Experiment gives TiRhAs (Pnma) a volume of 14.88 Å³/atom (diffraction). TiRhAs (Pnma, no. 62) (compare: structure) was studied in PBEsol, where its V0 (PBEsol) equals 14.66 Å³ per atom and its E_f (PBEsol) equals -0.942 eV atom⁻¹.
Within PBEsol, PbMg2O4 (P4122) (compare: structure) is found to have a V0 (PBEsol) of 12.30 Å³ per atom and an E_f (PBEsol) of -1.954 eV atom⁻¹.